First-principles data

formula; symmetry; case; method; remark; mean atomic volume [Å^3/atom]; measured
WMoGeSi3; Cm; +2% biaxial strain in the (001) plane; DFT-PBE; -; 14.6; -
Li2PbHfSe4; Pmm2; -; WC; -; 22.9; -
MoIr; R-3m; +1.5% biaxial strain in the (0001) plane; DFT-r2SCAN; -; 15.1; unstrained MoIr (Pmma): volume 14.64 Å³/atom (diffraction)
ScCu2InO4; C2/m; +2.4% biaxial strain in the (100) plane; PBE+U; -; 14.3; -
ZrRu2Nb2N5; Imm2; -; DFT-PBE; -; 10.6; -
FeCo2; P-6m2; at 12 GPa; EAM (force field); -; 10.5; -
Ba3Ti2SnO9; Pmm2; -; rigid-ion Morse (force field); doubtful; 13.2; -
beta-moly disilicide; -; -; DFT-r2SCAN; -; 13.4; MoSi2 (I4/mmm): volume 13.42 Å³/atom (diffraction)